DFT results

ZnCdS2 [P-4m2] (ε_biax = -1.5% in the (001) plane) was studied in PBE, where its calculated minimum direct band gap equals 1.354 eV.
Within PBE, Na3Li3P2 [P3m1] is found to have a calculated minimum direct band gap of 1.101 eV.
SnAl2MgO6 [R32] was studied in SCAN, where its calculated minimum direct band gap equals 2.208 eV.
marcasite-type RuAs2 [Pnnm] (at 16 GPa) was studied in r2SCAN, where its calculated minimum direct band gap equals 1.046 eV.
Within PBE, a 2D sheet of GeS (both in-plane lattice constants changed by +1.5%) is found to have a calculated minimum direct band gap of 1.988 eV.
Measurements on SnSe2 (CdI2 type, P-3m1) find a smallest direct gap of 1.97 eV (single crystal, 77 K, allowed direct transitions, optical absorption edge). Within HSE06@PBE, SnSe2 [Ibam] is found to have a calculated minimum direct band gap of 2.094 eV.
zinc-blende SiGe [F-43m] was studied in GW (G0W0 from PBE), where its calculated minimum direct band gap equals 2.543 eV.
Within PBE0@PBE, Ge3Si3N8 [R3] (ε_biax = -4.5% in the (0001) plane) is found to have a calculated minimum direct band gap of 5.724 eV.
Within r2SCANh, KCuH2Te2 [Pm] (on the lattice of KNaH2Te2) is found to have a calculated minimum direct band gap of 1.951 eV.
When TiBaO3 (Pm-3m) is measured, the band gap is 3.41 eV (thermal gap from high-temperature equilibrium conductivity (above 600 C), conductivity minimum vs PO2). cubic TiBaO3 [Pm-3m] was studied in PBEsol, where its calculated minimum direct band gap equals 1.856 eV.
Within GW (G0W0 from PBEsol), SnHfO4 [P-4m2] is found to have a calculated minimum direct band gap of 3.395 eV.
Within HSE06, Sn3TiS8 [R-3m] is found to have a calculated minimum direct band gap of 1.337 eV.
K2BiAsSnS6 [P3] was studied in HSE06@PBE, where its calculated minimum direct band gap equals 2.244 eV.
β-Ge3N4 (+2.25% [1-100] uniaxial strain, lateral dimensions fixed) was studied in PBEsol, where its calculated minimum direct band gap equals 1.826 eV.
Within HSE06@PBE, Mo4Se5S3 [Cm] is found to have a calculated minimum direct band gap of 1.865 eV.
Within LAK, BaSr2Ti3O9 [P4/mmm] is found to have a calculated minimum direct band gap of 2.768 eV.
Within GLLB-SC, ZnMg2CdS3Se [Cm] (ε_biax = -1.2% in the (001) plane) is found to have a calculated minimum direct band gap of 3.799 eV.
Within rVV10, hexagonal GeSb4Te7 [P-3m1] (ε_biax = -1% in the (0001) plane) is found to have a calculated minimum direct band gap of 0.179 eV.
SnBi2CaO6 [R-3] was studied in RPBE, where its calculated minimum direct band gap equals 2.851 eV.
In experiments on unstrained MoTe2 (P63/mmc), the smallest direct gap is 1.06 eV (spectroscopic ellipsometry). Within HSE06, 2H-MoTe2 (ε_[11-20] = +1%, uniaxial) is found to have a calculated minimum direct band gap of 1.377 eV.
ZnCa5O6 [P-6m2] (ε_biax = +3% in the (0001) plane) was studied in HSE06@PBE, where its calculated minimum direct band gap equals 3.896 eV.
K2LuCuI6 [Fm-3m] was studied in PBEsol, where its calculated minimum direct band gap equals 1.731 eV.
Within PBE, cubic PbZrO3 [Pm-3m] is found to have a calculated minimum direct band gap of 2.458 eV.
Experimentally, unstrained AlN (P63mc) has a band gap of 6.28 eV. wurtzite AlN [P63mc] (-2.4% uniaxial strain along [11-20]) was studied in GW (G0W0 from PBE), where its calculated minimum direct band gap equals 5.963 eV.
AlGa2Sb3 [P63mc] was studied in PBEsol, where its calculated minimum direct band gap equals 0.201 eV.
CsLiTa2O6 [P4/mmm] was studied in HSE06@PBE, where its calculated minimum direct band gap equals 3.780 eV.
FeMg2SrH8 [P-3m1] was studied in LDA, where its calculated minimum direct band gap equals 1.681 eV.
Within LDA, Ni2P2S3Se3 [R3] is found to have a calculated minimum direct band gap of 0.320 eV.
Within r2SCAN+rVV10, ZnPb2F6 [I4/mmm] is found to have a calculated minimum direct band gap of 4.657 eV.
ZrI4 [P-43m] (ε_biax = +1% in the (001) plane) was studied in PBE0@PBE, where its calculated minimum direct band gap equals 4.657 eV.
Measurements on unstrained SiC (cubic, F-43m) find a smallest direct gap of 6.0 eV (300 K). 4H-SiC (ε_[1-100] = +1.6%, uniaxial) was studied in GW (G0W0 from PBE), where its calculated minimum direct band gap equals 4.215 eV.
Within GW (G0W0 from PBE), AlScN2 [P3m1] (using the GaAlN2 cell parameters) is found to have a calculated minimum direct band gap of 4.311 eV.